| Formula | Symmetry | Case | Functional | Remark | Result | lab value |
|---|---|---|---|---|---|---|
| Na2TlPSe4 | I-42m, tetragonal | - | HSE06 | - | average electron effective mass 1.84 mₑ | - |
| hexagonal RhCu$_3$ | P$\bar{6}$m2 | - | PBEsol | - | second-order elastic constant C$_{13}$ 117.8 GPa; second-order elastic constant C$_{33}$ 323.0 GPa; second-order elastic constant C$_{44}$ 54.00 GPa; directionally averaged bare plasma frequency 7.035 eV; bare in-plane plasma frequency ω$_p$,ab 7.504 eV; Drude plasma energy ħω_p along the c axis 5.989 eV | - |
| Al2In | Pmmn | - | HSE06 | doubtful: it includes the strain energy of another functional's geometry | formation enthalpy 0.14 eV/atom | - |
| tetragonal HfRhCuSi$_2$ | I$\bar{4}$m2 | - | TM | - | formation enthalpy -0.76 eV/atom | - |
| Ba2ZnWO6 | Fm-3m | +1.2% biaxial strain in the (110) plane | PET-OMAD-S (machine-learned potential) | without LO-TO splitting | top zone-centre optical mode 790 cm-1 | unstrained Ba2ZnWO6 (Fm-3m): highest zone-centre phonon 822 cm⁻¹ (powder, Raman) |
| cubic Cs$_2$AgRhF$_6$ | Fm$\bar{3}$m | - | HSE06 | - | calculated lowest direct bandgap 3.579 eV | - |
| orthorhombic Ba$_2$Pt$_2$SnSbGe$_4$ | Amm2 | - | PET-OMat-S (machine-learned potential) | - | lowest optical phonon frequency at Γ (imaginary shown as negative) 59.41 cm-1 | - |
| triclinic In$_2$AlGaSe$_6$ | P1 | P = 4 GPa | r2SCAN | without LO-TO splitting | top zone-centre optical mode 422 cm-1 | - |
| triclinic In$_2$SnTe$_2$S$_3$ | P1 | - | PET-OMAD-S (machine-learned potential) | - | bulk modulus K 13 GPa | - |
| AlNbO4 | F-43m | on the lattice of GaNbO4 | SOGGA11 | - | lowest optical phonon frequency at Γ (imaginary shown as negative) 136.3 cm-1 | - |
| Ba2AlTaO6 | Fm-3m | at 15 GPa | rSCAN | - | cell volume per atom 11.8 Å³/atom | - |
| orthorhombic gallium vanadate | Cmcm | - | r2SCAN | - | mass density 4.435 g/cm³; ⟨d$_{NN}$⟩ 1.752 Å; lattice parameter a 5.586 Å; cell length b 8.202 Å; c lattice constant 6.036 Å; mean nearest-neighbour (NN) distance of gallium for a coordination number of 6 1.989 Å | - |
| tetragonal Cu$_2$ZnI$_4$ | I$\bar{4}$2m | under uniaxial strain of -1% in the [100] direction | GW (G₀W₀@r2SCAN) | - | calculated bandgap energy 2.86 eV | Cu2ZnI4 (I-42m): band gap 3.1 eV (film, optical absorption) |
| Pt4InGa3Ge4 | P-43m | - | r2SCAN+SOC | - | cell volume per atom 18.2 Å³/atom | - |
| rhombohedral In$_3$AlSb$_2$As$_2$ | R3m | ε$_{biax}$ = +2.4% in the (0001) plane, all other strains zero | optB86b-vdW | - | D(E) averaged from about 0.2 eV below to about 0.2 eV above E$_F$ 0.045 states/eV per atom | - |
| hexagonal ScCuIn | P6$_3$/mmc | - | HSE06 | without LO-TO splitting | top zone-centre optical mode 260 cm-1 | - |
| BeMg2CdTe4 | Cm | - | HSE06 | doubtful: it includes the strain energy of another functional's geometry | excess enthalpy over a mechanical mixture of Cm BeCd$_3$Te$_4$ and Cm BeMg$_3$Te$_4$ 2.026 meV per atom | - |
| monoclinic BaSrCa$_2$N$_8$ | P2 | - | PBEsol | - | formation enthalpy -0.62 eV/atom | - |
| monoclinic BaSr$_3$Mg$_2$As$_3$P | Cm | - | mBEEF | - | cell volume per atom 29.5 Å³/atom | - |
| orthorhombic Ga$_4$NAs$_3$ | Pmm2 | - | OFR2 | - | D(E) averaged from about 0.2 eV below to about 0.2 eV above E$_F$ 0.027 states/eV per atom | - |
| Zn3S2Se | P3m1 | - | LDA | - | cell volume per atom 19.4 Å³/atom | - |
| orthorhombic nickel monoaluminide | Pmmn | - | LDA (VWN) | - | D(E) averaged from about 0.4 eV below to about 0.4 eV above E$_F$ 0.444 states/eV per atom | - |
| trigonal Al$_2$WO$_6$ | P$\bar{3}$1m | -1.2% isotropic strain within the (0001) plane | PBEsol | without LO-TO splitting | top zone-centre optical mode 875 cm-1 | - |
| tetragonal Ni$_2$AuGa | P4/mmm | +1.2% isotropic strain within the (001) plane | HSE06 | without LO-TO splitting | top zone-centre optical mode 235 cm-1 | - |